Computed values

Sc2ZnO4 (R3m) | rigid-ion Morse (force field) | Voigt–Reuss–Hill shear modulus 55.18 GPa | E<sub>VRH</sub> 149.1 GPa | single-crystal elastic constant C11 276.8 GPa | single-crystal elastic constant C12 205.1 GPa | single-crystal elastic constant C13 91.08 GPa | single-crystal elastic constant C33 226.1 GPa
trigonal Al1 Ge2 Mg1 Y1 (P3m1) | PBEsol (remark: doubtful) | Drude plasma energy ħω_p along the c axis 2.082 eV | product of resistivity and electron mean free path along the c direction 75.07 10⁻¹⁶ Ω m²
orthorhombic ordered RuCuZn<sub>1.5</sub>Cd<sub>0.5</sub> (Fmmm), +1% biaxial strain in the (001) plane | PBEsol | lowest zone-centre optic mode frequency (negative when imaginary) 62.54 1/cm
rhombohedral Gd6 O12 Te1 (R-3) | PBEsol+SOC | electron band mass 1.07 m_0
body-centered cubic K, +1% biaxial strain in the (001) plane | LDA | DOS within ~0.2 eV of E<sub>F</sub> 0.665 states/eV per atom | mean magnitude of the group velocity on the Fermi surface 8.661 10⁵ m/s | ħω_p (directional average) 4.689 eV | intraband plasma energy for polarisation parallel to the basal plane 4.687 eV | Drude plasma energy ħω_p along the c axis 4.693 eV | orientationally averaged ρλ figure of merit 19.24 10⁻¹⁶ Ω m² [expt.: unstrained K (Im-3m): plasma energy 3.9 eV, plasma energy 3.84 eV (300 K, extrapolated from infrared, Drude fit from infrared); unstrained K (bcc, Im-3m): plasma energy 3.72 eV (optical)]
delafossite CuAlO2 (R-3m), -2% uniaxial strain along [0001] | r2SCAN | E<sub>strain</sub> 7.445 meV/atom | axial stress under uniaxial loading (tensile positive) -11.77 GPa
cubic O8 Sn1 Zn6 (Fm-3m) | PET-OMAD-S (machine-learned potential) | lowest zone-centre optic mode frequency (negative when imaginary) 60.61 1/cm
trigonal N4 Ti1 V1 Zr2 (P3m1) | r2SCAN | DOS within ~0.2 eV of E<sub>F</sub> 0.520 states/eV per atom
orthorhombic As3 Ga1 In2 (Cmc2<sub>1</sub>) | PBEsol (remark: without LO-TO splitting) | maximum zone-center phonon frequency (no LO-TO splitting) 248 1/cm
rhombohedral ordered YSc<sub>0.5</sub>Al<sub>0.5</sub>N<sub>2</sub> (R3m) | PBEsol on HSE06 bands+SOC | direction-averaged μ<sub>e</sub> at 300 K 505.6 cm² V⁻¹ s⁻¹ | basal-plane component of the electron mobility tensor at 300 K 521.2 cm² V⁻¹ s⁻¹ | c-axis electron mobility at 300 K 474.2 cm² V⁻¹ s⁻¹ | hole mobility μ<sub>h</sub> at 300 K (averaged over directions) 280.9 cm² V⁻¹ s⁻¹ | μ<sub>h</sub> (⊥ c, 300 K) 204.0 cm² V⁻¹ s⁻¹ | c-axis μ<sub>p</sub> at 300 K 434.9 cm² V⁻¹ s⁻¹
AgInS2 (R3m) | r2SCAN | ΔH<sub>f</sub> -0.49 eV/atom
tetragonal Cu1 Hf4 Ni1 (P4/mmm) | PBEsol | calculated electronic band gap 0.00 eV
orthorhombic Al1 Fe1 (Cmcm) | PET-OMat-S (machine-learned potential) | lowest zone-centre optic mode frequency (negative when imaginary) 86.82 1/cm
FrNa2AsS4 (I-42m), +0.75% biaxial strain in the (100) plane | HSE06 | calculated electronic band gap 3.28 eV
BiSI (C2/m) | r²SCAN+D3(BJ) (remark: without LO-TO splitting) | maximum zone-center phonon frequency (no LO-TO splitting) 286 1/cm [expt.: BiSI (Pnma): highest zone-centre phonon 284 cm⁻¹ (film, Raman)]
trigonal Co1 La1 O6 Po1 (P312), +4.5% biaxial strain in the (0001) plane, other dimensions held | r2SCAN (remark: doubtful) | direction-averaged optical dielectric constant 6.537 | mean long-wavelength refractive index 2.557